DFT results

1. ScGaAlN₃ [Imm2, orthorhombic]: PBEsol volume 9.7 Å3/atom
2. Ag₅CuGaSn [Pmm2, orthorhombic], at 7.5 GPa: revPBE DOS near E_F (about ±0.2 eV) 0.269 states/eV per atom
3. Ti3Sb [Pm-3n]: WC DOS near E_F (about ±0.2 eV) 1.710 states/eV per atom
4. CuHgO2 [P3m1]: PBEsol (remark: without LO-TO splitting) ω_max(Γ) 542 1/cm
5. body-centered cubic Ta, at 5 GPa: AM05 volume 17.2 Å3/atom [observed: Ta (Im-3m) at ambient pressure: volume 18.06 Å³/atom (diffraction)]
6. ordered InP₀.₅As₀.₅ [P-4m2, tetragonal], uniaxial strain ε = +2% along [001]: HSE06 calculated E_g (direct) 0.623 eV
7. ordered AlSb₀.₇₅As₀.₂₅ [Amm2, orthorhombic], (001)-plane biaxial strain: -0.8%: PBE (remark: without LO-TO splitting) ω_max(Γ) 345 1/cm
8. ordered Si₀.₅Ge₀.₅ [Pmm2, orthorhombic]: GFN1-xTB (tight binding) volume 23.1 Å3/atom